Within DFT (PBE), β1-NiZn is found to have a V/N of 12 Å³ per atom. Experimentally, it has a volume of 12.19 Å³/atom (diffraction). Pb2SbTaO6 [P4/mmm] (under an applied pressure of 8 GPa) was studied in r2SCAN meta-GGA, where its V/N equals 14 Å³ per atom.